Calculated properties

Calculations on the ZrO2 (100) surface (space group Pca21) (t_film = 8.0 Å) with GGA-PBE yield a ⟨d_NN⟩ of 2.017 angstrom, a slab thickness d between the centres of the outermost atoms of 7.388 angstrom and a shortest interatomic distance d_min of 1.988 angstrom.
Calculations on the Cd5SeTe4 (010) surface (space group R3m) (t_film = 4.5 Å) with LDA yield an E_vac − E_VBM of 5.61 eV.
Calculations on the AgI (110) surface (space group Fm-3m) (t_film = 12.7 Å) with GGA-PBEsol yield a surface energy γ of 0.28 J/m².
With MACE-MPA-0 (machine-learned potential), we obtain for the (11-20) surface of Pb2SSe (space group P3m1) (10.1 Å film) a surface energy γ of 0.10 J/m².
With GGA-PBE, we obtain for the anti-NiAs-type NbN (11-20) surface (t_film = 4.5 Å) a DOS near E_F (about ±0.2 eV) of 0.768 states/eV per atom.
With GGA-PBEsol, we obtain for the (001) surface of TaNSe (space group P21/c) (11.2 Å film) a ⟨d_NN⟩ of 2.166 angstrom, a slab thickness d between the centres of the outermost atoms of 12.32 angstrom and a shortest interatomic distance d_min of 1.872 angstrom.
Calculations on a neutral Co interstitial in CoNiSi4 (space group Pmmn) (24-atom cell, from the pure elements) with GGA-PBEsol yield a defect formation energy of 0.00 eV.
With r²SCAN, we obtain for Ca substituting for Y (site 1 of 3) in LaY3O6 (space group P3m1) (1 in 12) an a-axis lattice constant of 3.745 angstrom, a lattice constant c of 11.79 angstrom, an average of the 4 shortest interatomic distances from the doping site of 2.314 angstrom and a volume change per atom of 0.448 %.
With LDA, we obtain for SnI2 (space group R-3m) a C44 of 5.94 GPa and a VRH Poisson's ratio of 0.303.
Calculations on Mg3ZnSi4O12 (space group C2) with GGA-PBEsol yield an ε_s of 7.4.
Calculations on As replacing Ge (site 2 of 6) in SiGe (space group P3m1) (1/18 substitution) with LDA yield a ΔE_sub of 0.55 eV.
As measured, ZnO (P63mc) has a band gap of 3.2 eV (300 K). Calculations on rock-salt ZnO (space group Fm-3m) with PW91 yield a theoretical smallest direct gap of 2.326 eV.
With GGA-PBE, we obtain for Ba2TiZrO6 (space group P4/mmm) an average volume per atom of 14.2 Å^3/atom.
With LDA, we obtain for a neutral C vacancy (site 1 of 2) in C (space group C2/m) (36-atom cell, from the pure elements) (remark: doubtful: it includes the strain energy of another functional's geometry) a defect formation energy of 8.17 eV.
Experimentally, PtS (P42/mmc) has a band gap of 0.64 eV (thermal gap). Calculations on PtS (space group P42/mmc) with HSE06@PBE yield a theoretical smallest direct gap of 1.608 eV.
With MACE-MPA-0 (machine-learned potential), we obtain for Pb2HfRuO6 (space group P4/mmm) a Hill-averaged shear modulus G_H of 69.98 GPa, a Young's modulus E in the Hill approximation of 185.1 GPa, a C11 of 263.3 GPa, a C12 of 141.6 GPa, a C13 of 116.3 GPa and a C33 of 287.3 GPa.
Calculations on Cd3F2Br2Cl2 (space group Fmmm) with optB88-vdW yield a theoretical E_g of 2.05 eV.
With LDA, we obtain for the Cu3Sn (0001) surface (space group P63/mmc) (t_film = 6.3 Å) (remark: doubtful: the k-mesh, or the interpolation on it, may be too coarse) a DOS near E_F (about ±0.2 eV) of 0.392 states/eV per atom.
Calculations on I substituting for Se (next to 3 W) in TaWS2Se2 (space group P3m1) (1 in 8) with PET-OMat-S (machine-learned potential) (remark: doubtful: it includes the strain energy of another functional's geometry) yield a ΔE_sub of 1.56 eV.
Calculations on the Cd2SeTe (11-20) surface (space group P3m1) (t_film = 4.4 Å) with LDA (remark: doubtful: it includes the strain energy of another functional's geometry) yield a surface energy γ of 0.30 J/m².
With GGA-PBE, we obtain for the SiC (010) surface (space group Cm) (t_film = 4.2 Å) a ⟨d_NN⟩ of 1.682 angstrom, a slab thickness d between the centres of the outermost atoms of 2.962 angstrom and a shortest interatomic distance d_min of 1.412 angstrom.
Calculations on a neutral Cu monovacancy in S-MgCuAl2 (vs. pure elements, 32 atoms/cell) with r²SCAN yield a defect formation energy of 1.36 eV.
With GGA-PBE, we obtain for Pd replacing Ni (next to 4 Ni) in Ni23B6 (space group Fm-3m) (1/23 substitution) an a-axis lattice constant of 10.48 angstrom, an average of the 4 shortest interatomic distances from the doping site of 2.480 angstrom and a volume change per atom of 1.252 %.
With MACE-MPA-0+D3(BJ) (machine-learned potential), we obtain for the monoclinic LaNbO4 (010) surface (t_film = 11.4 Å) a surface energy γ of 1.17 J/m².
With LDA, we obtain for the (010) surface of TiTaAl4 (space group Amm2) (3.9 Å film) a surface energy γ of 2.07 J/m².
Calculations on Ag substituting for Pt in Na2Pt (space group Cmcm) (under +1.5% of biaxial strain in the (10-10) plane, 1 in 8) with MACE-MPA-0 (machine-learned potential) yield a ΔE_sub of -0.37 eV.
Calculations on the Ga2AlAs3 (11-20) surface (space group P3m1) (t_film = 8.0 Å) with CHGNet 0.3.0 (machine-learned potential) yield a surface energy γ of 0.31 J/m².
In experiments on bulk InAs (zinc blende, F-43m), the band gap is 0.42 eV. With r²SCAN, we obtain for the (001) surface of InAs (space group Pa-3) (7.5 Å film) (remark: doubtful: the cells may differ in a second way, such as a distortion that only some of them made, so their differences needn't come from the stated change) a theoretical smallest direct gap of 1.417 eV.
Calculations on Mn2CoNi (space group P4/mmm) with GGA-PBEsol yield a lowest optical phonon frequency at Γ (imaginary shown as negative) of 195.6 cm⁻¹.
Calculations on the FeCoNi (11-20) surface (space group P3m1) (t_film = 6.3 Å) with GGA-PBE yield a surface energy γ of 2.27 J/m².
With r²SCAN+rVV10, we obtain for a two-dimensional (2D) nanosheet of BiSbS3 (space group R3m) (2-layer) (remark: doubtful) an E_vac − E_VBM of 5.91 eV.
With LDA, we obtain for a neutral In monovacancy in InAlO3 (space group P63/mmc) (30-site supercell) a net magnetic moment of the simulation cell (spin only) of 3 Bohr magnetons and a largest atomic spin magnetic moment of 0.318 Bohr magnetons.